DFT results

crystal  space group  case  measured  method  result
cubic ReO3  Pm-3m  -  volume = 13.02 Å³/atom (diffraction)  PET-MAD-S 1.6 (machine-learned potential)  volume 13.1 Å3/atom
antiperovskite CCdNi3  -  -  -  MACE-MPA-0 (machine-learned potential)  heat of formation 0.03 eV atom⁻¹
ordered MoS0.75SeTe0.25  No. 6  +1% [010] uniaxial strain, lateral dimensions fixed  -  HSE06@PBE  theoretical smallest direct gap 1.600 eV
C5GeSi4Sn2  No. 6  under uniaxial strain of -1.2% in the [100] direction  -  PBEsol  average DOS within approximately ±0.4 eV of the Fermi level 0.094 states/eV per atom; ΔE vs. the undeformed cell 1.134 meV atom⁻¹; uniaxial normal stress (compression negative) -2.197 GPa
AlIn2O6Sc  No. 146  -  -  MACE-MPA-0 (machine-learned potential)  bulk modulus 170 GPa
ordered InP0.5As0.5  No. 8  under uniaxial strain of +2% in the [100] direction  -  LDA  volume 26.5 Å3/atom
rock-salt germanium selenide  -  -  GeSe (Pnma): bulk modulus = 37.9 GPa  LDA  bulk modulus 70 GPa
Mg4SnSiO8  F-43m  -  -  PBEsol  Voigt–Reuss–Hill shear modulus 80.11 GPa; Young's modulus E in the Hill approximation 205.5 GPa; elastic stiffness constant C11 241.1 GPa; elastic stiffness constant C12 115.9 GPa; elastic stiffness constant C44 94.48 GPa